DFT results

PBE+U gives VSn₂Sr₂O₆ (Cmce, no. 64) a maximum local spin moment of 0.970 μB.
PBE+U gives Mn₂NiSrO₆ (C2/m, no. 12) a maximum local spin moment of 3.600 μB.
r²SCAN predicts that InCoF₅ (Cmcm, no. 63) has a maximum local spin moment of 2.780 μB.
In the lab, MnCuO2 (triclinic, magnetically ordered, P-1) at ambient pressure shows an ordered moment of 3.05 μB (powder, for Mn, earlier neutron diffraction). GGA-PBEsol gives MnCuO₂ (P1̄, no. 2) (pressure: 10 GPa) a maximum local spin moment of 3.342 μB.
HSE predicts that Mg4VN4 (P-43m) (-1.2% biaxial strain in the (110) plane) has a maximum local spin moment of 1.016 μB.
AM05+U predicts that GdYN2 (P-6m2) (at 5 GPa) has a maximum local spin moment of 6.874 μB.
LDA predicts that VGaS₂Se₂ (Pm, no. 6) (shear strain of +1.2% between the [001] and [010] directions) (remark: doubtful) has a maximum local spin moment of 0.000 μB.
In experiments on unstrained MnPS3 (monoclinic layered, antiferromagnetic, C2/m), the ordered moment is 4.43 μB (for Mn, neutron powder diffraction). GGA-PBE gives MnPS₃ (C2/m, no. 12) (shear strain of +3.6% between the [010] and [100] directions) a maximum local spin moment of 4.128 μB.
HSEsol predicts that Hf2VN3 (Immm) (spins ferromagnetic) has a maximum local spin moment of 1.875 μB.
HSE gives PbVO3 (P4mm) (spins alternating (110) planes) a maximum local spin moment of 0.999 μB.
GGA-PBE predicts that a two-dimensional crystal of CrOBr (in-plane εxx = εyy = -3%) has a maximum local spin moment of 2.558 μB.
GGA-PBE gives Ir₄V₄La₃ (I4̄3m, no. 217) a maximum local spin moment of 0.000 μB.
Experiment gives CrAgS2 (R3m) an ordered moment of 2.66 μB (for Cr, at 1.5 K, by neutron diffraction, on a powder). r²SCAN+rVV10 predicts that CrAgS₂ (R3m, no. 160) has a maximum local spin moment of 3.039 μB.
GGA-PBE predicts that Nb₂TiHfO₈ (I4̄2m, no. 121) has a maximum local spin moment of 1.016 μB.
Experimentally, Co2SnO4 (alloy, Fd-3m) has an ordered moment of 2.57 μB (for Co, 1.6 K, neutron powder diffraction). GGA-PBE gives inverse spinel Co2SnO4 (Imma) (remark: not the ground state) a maximum local spin moment of 2.506 μB.
GGA-PBE gives Ca2Ni21B6 (Fm-3m) a maximum local spin moment of 0.000 μB.
LDA gives a sheet of LiVI4 (remark: not the ground state) a maximum local spin moment of 1.796 μB.
r²SCAN predicts that LiAsVO₄ (Cmcm, no. 63) has a maximum local spin moment of 2.590 μB.
Experimentally, unstrained Cu2FeGeS4 (I-42m) has an ordered moment of 3.5 μB (for Fe, 4.2 K, powder neutron diffraction). GGA-PBE gives Cu2FeGeS4 (Fmm2) (+4.5% shear strain between [010] and [001]) a maximum local spin moment of 3.091 μB, an E_strain of 4.962 meV per atom and a τ of 1.868 GPa.
GGA-PBEsol gives huntite-type Fe₃LaB₄O₁₂ (remark: not the ground state) a maximum local spin moment of 4.058 μB.
GGA-PBEsol gives Fe₂LiNaF₆ (Amm2, no. 38) (collinear AFM, moments changing sign from one (100) plane to the next) a maximum local spin moment of 3.621 μB and a relative energy vs. the run started from ferromagnetic order of -20.59 meV per Fe atom.
PBE+U gives CrNiAg₂F₇ (Imma, no. 74) a maximum local spin moment of 2.930 μB.
PBE+U gives MnNi5O8 (F-43m) a maximum local spin moment of 3.850 μB.
r²SCAN gives CaVGe2O7 (Ama2) a maximum local spin moment of 1.050 μB.